First-principles data

## NiCo4Ga3 (P4/mmm)
PBEsol results
cell volume per atom: 11.2 Å3/atom

## CH3BCl5NSi (P21/m, monoclinic)
rVV10 results
cell volume per atom: 17.6 Å3/atom
lab value: volume 18.13 Å³/atom (100 K, diffraction)

## Bi2 Fe1 O6 Pb1 (R3, rhombohedral), R3 chemical order, 100% hetero-pairs
PBEsol results
cell volume per atom: 14.3 Å3/atom

## As2 Na6 O12 Rb3 Sb1 (I222, orthorhombic)
HSE06 results
cell volume per atom: 16.5 Å3/atom